Compound; Space group; Case; experiment; Method; Result
triclinic Br2Cl4InLiNa2; P1; -; -; r2SCAN0; computed band gap 5.7 eV
monoclinic Cd3SSe3TeZn2; Cm; +2% uniaxial deformation along [010]; -; rev-vdW-DF2; volume 28 Å³/atom
tetragonal B2Nb3; P4/mbm; -; -; SevenNet-0 (machine-learned potential); formation energy -0.6 eV/atom
Ca4P2IBr; P2/m; -; -; LAK; formation energy -1.7 eV/atom
monoclinic BeP2Sb2Si2Zn; C2; -; -; BLYP; formation energy -0.1 eV/atom
hexagonal AgAl2B6; P6/mmm; -; -; LDA; density of states within about 0.2 eV of the Fermi level 0.196 states/eV per atom
orthorhombic CrCuO2; Cmcm; at p = 4.5 GPa; CrCuO2 (R-3m) at ambient pressure: ordered moment 2.8 μB (single crystal, for Cr, 5 K, neutron diffraction); AM05+U; largest spin moment on one atom 2.921 μB
Sr4SnSi2GeO12; P1; -; -; r²SCAN; electron effective mass 0.60 m_e